First-principles data

| crystal | space group | case | theory | calculated direct band gap [eV] | experimental value |
|---|---|---|---|---|---|
| bulk Janus 3R-MoSSe | - | 2D form, 1 ML | r2SCAN+rVV10 | 1.788 | - |
| yttrium tantalate (YTaO4) | P2_1/c, monoclinic | - | DFT (PBE) | 3.847 | YTaO4 (C2/c): optical gap = 5.0 eV (single crystal, absorption edge from Tauc plots of polarized transmittance) |